VTaO5 in Pm | PET-MAD-S 1.6 (machine-learned potential) | average volume per atom 12 Å3/atom; vs measured: VTaO5 (Pnma): volume 16.19 Å³/atom (diffraction)
ReO3-type WO3, (001) in-plane biaxial strain of +1% | PBEsol | crystal density 6.843 g/cm3 | average distance from each atom to its closest neighbor 1.912 angstrom | shortest bond length from O to its first coordination sphere 1.901 angstrom | maximum first-shell bond length around oxygen 1.923 angstrom | lattice strain perpendicular to the (001) planes -0.138 %; vs measured: unstrained WO3 (P21/c): density 7.16 g/cm³
SnGeSi4O12 in C2, (001) in-plane biaxial strain of -2% | PBE | average volume per atom 14 Å3/atom
Sc2InGaO6 in R3 | r²SCAN+D3(BJ) | CBM effective mass 0.44 m₀
VSSe, isolated sheet | rSCAN (remark: doubtful) | work function 5.4 eV
HFeO2 in P-1 | LDA | directional harmonic mean hole mass ⟨1/mh*⟩⁻¹ 1.239 m₀ | largest atomic spin magnetic moment 3.841 μB; vs measured: HFeO2 (goethite, Pnma): ordered moment 3.8 μB (for Fe)
Cr2CaBaO6 in P4/mmm, (001) in-plane biaxial strain of -1% | PBE (remark: not the ground state) | near-Fermi-level density of states (DOS, window half-width ≈ 0.2 eV) 0.693 states/eV per atom | spin polarisation of the electronic states near the Fermi level 96.45 %
cubic GaN | optB88-vdW | bulk modulus K 160 GPa; vs measured: GaN (hexagonal, P63mc): bulk modulus 210 GPa (Voigt average of measured single-crystal stiffnesses)
WSnO5 in I4mm | PET-OMAD-S (machine-learned potential) | average volume per atom 19 Å3/atom
GaLiI4, isolated sheet | LDA (remark: doubtful) | average distance from each atom to its closest neighbor 2.744 angstrom
bayerite H3AlO3 in P21/c | MACE-MPA-0+D3(BJ) (machine-learned potential) | average volume per atom 7 Å3/atom
Al3NPSb in P3m1, +3% [11-20] uniaxial strain, lateral dimensions fixed | MACE-MPA-0 (machine-learned potential) | energy difference ΔE with respect to the unstrained lattice 5.315 meV atom⁻¹ | uniaxial stress (tension positive) 2.920 GPa
stannite-type InZn2CuSe4, pressure: 2 GPa | PET-MAD-S 1.6+D3(BJ) (machine-learned potential) | lowest q = 0 optical phonon frequency ν_opt (minus sign if imaginary) 58.85 cm-1
TaTiSr2O6 in P4/mmm | r²SCAN | formation energy -3.4 eV/atom
Cu5Zn8 in I-43m, +0.5% biaxial strain in the (001) plane | PBE (remark: doubtful) | near-Fermi-level density of states (DOS, window half-width ≈ 0.4 eV) 0.206 states/eV per atom
CdO, sheet | PBE | average distance from each atom to its closest neighbor 2.243 angstrom | lattice parameter a 4.476 angstrom | average distance from the Cd site to its 4 nearest neighbors 2.243 angstrom